1. InSiTe3 (P-31m), Be substituting for Te, 1 in 18: HSE06+D3(BJ) calculated largest gap near E_F 0.494 eV, calculated highest occupied to lowest unoccupied eigenvalue gap 0.494 eV
2. BaAs2 (Pc), Sb incorporated on the As sublattice (SbAs) (site 4 of 6), 1 out of 24: HSE06 calculated largest gap near E_F 0.903 eV, calculated highest occupied to lowest unoccupied eigenvalue gap 0.903 eV
3. Cd2Al7GeAs8S2 (Pm), close pair: r²SCAN (remark: doubtful: a label or description may not fit the structure that was computed) calculated largest gap near E_F 0.864 eV
4. CrAlF6 (R-3): LDA calculated largest gap near E_F 1.804 eV, calculated highest occupied to lowest unoccupied eigenvalue gap 1.804 eV
5. SrZrO3 (Pnma), Hf substituting for Sr, 1 in 8: r2SCAN+D3(BJ)-ATM calculated largest gap near E_F 4.625 eV, calculated highest occupied to lowest unoccupied eigenvalue gap 0.000 eV
6. HfZrSnS6, Bi incorporated on the Sn sublattice (BiSn) in a sheet, 1 out of 4: r²SCAN calculated largest gap near E_F 1.258 eV, calculated highest occupied to lowest unoccupied eigenvalue gap 0.000 eV
7. Sn3O4 (tritin tetroxide) (P2_1/c), Pt incorporated on the Sn sublattice (PtSn) (6-fold site), 1 out of 12: rVV10 calculated largest gap near E_F 1.323 eV, calculated highest occupied to lowest unoccupied eigenvalue gap 1.323 eV; vs observed: Sn3O4 (P21/c): band gap = 2.46 eV (powder, nanostructure, UV-vis diffuse reflectance)
8. Ca6PtO8 (Fm-3m): HSE06 calculated largest gap near E_F 3.640 eV, calculated highest occupied to lowest unoccupied eigenvalue gap 3.640 eV
9. NaBa4CuC2O10 (I-42m): rev-vdW-DF2 (remark: doubtful) calculated largest gap near E_F 1.812 eV
10. BaGaTaO5 (C2/c), Pb incorporated on the Ga sublattice (PbGa), 1 out of 4: r2SCAN0 (remark: doubtful) calculated largest gap near E_F 2.037 eV
11. ordered CuGa0.5Al0.5O2 (Pmma), neutral Ga-on-Cu antisite defect (GaCu) (site 2 of 2), 32 atoms per supercell: HSE06 calculated largest gap near E_F 1.305 eV, calculated highest occupied to lowest unoccupied eigenvalue gap 1.305 eV; vs observed: undoped CuGa0.5Al0.5O2 (alloy, R-3m): band gap = 2.84 eV (optical absorption)
12. CaBiO3 (R3), Na incorporated on the Ca sublattice (NaCa) (site 2 of 2), 25% Na substitution: r²SCAN (remark: doubtful) calculated largest gap near E_F 1.806 eV
13. hexagonal mercury(II) oxide, Au incorporated on the Hg sublattice (AuHg), 1 out of 12: rVV10 calculated largest gap near E_F 0.404 eV, calculated highest occupied to lowest unoccupied eigenvalue gap 0.000 eV; vs observed: undoped HgO (Pnma): band gap = 2.2 eV (at an unstated temperature)
14. CuZn2AlTe4 (I-42m): SOGGA calculated largest gap near E_F 1.025 eV, calculated highest occupied to lowest unoccupied eigenvalue gap 1.025 eV
15. BaZnCO3F2 (P6_3/m): TASK calculated largest gap near E_F 6.917 eV, calculated highest occupied to lowest unoccupied eigenvalue gap 6.917 eV
16. tetragonal germania: HSE06 calculated largest gap near E_F 3.738 eV, calculated highest occupied to lowest unoccupied eigenvalue gap 3.738 eV; vs observed: band gap = 4.68 eV (rutile)